Computed values

Crystal & Symmetry & Case & Functional & Remark & Result & observed \\
\hline
InS & - & P-for-S substitution (P$_{\mathrm{S}}$) in a sheet, 5.56% P-doped & HSE06 & - & computed largest energy gap near the Fermi level 1.311 eV; computed gap between the highest occupied and lowest unoccupied levels 1.084 eV; total magnetic moment per cell 1 μB; largest atomic spin magnetic moment 0.287 μB & - \\
HfSi$_{5}$N$_{8}$ & #82 & - & HSE06@PBE & - & computed largest energy gap near the Fermi level 4.795 eV; computed gap between the highest occupied and lowest unoccupied levels 4.795 eV & - \\
InZn$_{7}$S$_{8}$ & #156 & distant dopant pair & HSE06 & - & computed largest energy gap near the Fermi level 1.528 eV; computed gap between the highest occupied and lowest unoccupied levels 0.975 eV & - \\
Ti$_{2}$CaSrO$_{6}$ & #121 & neutral Sr on the Ca site (Sr$_{\mathrm{Ca}}$), supercell of 40 atoms & PBEsol & - & computed largest energy gap near the Fermi level 2.213 eV; computed gap between the highest occupied and lowest unoccupied levels 2.213 eV & - \\
WMo3S8 & Pmm2 & - & PBE0@PBE & - & computed largest energy gap near the Fermi level 1.965 eV; computed gap between the highest occupied and lowest unoccupied levels 1.965 eV & - \\
H2CdO2 & P-3m1 & neutral O interstitial, under -1.6% of biaxial strain in the (0001) plane (on the ordered crystal's own axes), 45-atom cell & LDA & - & computed largest energy gap near the Fermi level 1.298 eV; computed gap between the highest occupied and lowest unoccupied levels 1.298 eV & H2CdO2 (P-3m1): band gap 4.45 eV (nanostructure, 40 nm, optical absorption) \\
SnGe$_{3}$Si$_{2}$N$_{8}$ & #6 & Sb-for-Ge substitution (Sb$_{\mathrm{Ge}}$) (site 1 of 3), 1 of 6 replaced & LDA & - & computed largest energy gap near the Fermi level 1.414 eV; computed gap between the highest occupied and lowest unoccupied levels 0.000 eV & - \\
BiSbTe$_{3}$ & - & neutral Bi on the Sb site (Bi$_{\mathrm{Sb}}$) in a sheet, supercell of 20 atoms & PBE & - & computed largest energy gap near the Fermi level 0.846 eV; computed gap between the highest occupied and lowest unoccupied levels 0.846 eV & - \\
NbTaLu$_{2}$O$_{8}$ & #3 & neutral Lu vacancy (V$_{\mathrm{Lu}}$) (site 2 of 2), supercell of 24 atoms & PBE & - & computed largest energy gap near the Fermi level 2.918 eV; computed gap between the highest occupied and lowest unoccupied levels 0.000 eV & - \\
Zn$_{2}$CdMgO$_{4}$ & #156 & neutral O vacancy (V$_{\mathrm{O}}$) (next to 4 Zn), supercell of 32 atoms & PBE & - & computed largest energy gap near the Fermi level 0.491 eV; computed gap between the highest occupied and lowest unoccupied levels 0.491 eV & - \\
ZnMg$_{3}$O$_{4}$ & #221 & neutral Mg vacancy (V$_{\mathrm{Mg}}$), supercell of 32 atoms & PBE0 & doubtful: the moment doesn't fit the electron count, so bands are partly filled on this k-mesh & computed largest energy gap near the Fermi level 4.246 eV; computed gap between the highest occupied and lowest unoccupied levels 0.000 eV; total magnetic moment per cell 0.750 μB; largest atomic spin magnetic moment 0.116 μB & - \\
AgNaSe & #129 & - & r²SCAN & - & computed largest energy gap near the Fermi level 0.754 eV; computed gap between the highest occupied and lowest unoccupied levels 0.754 eV & - \\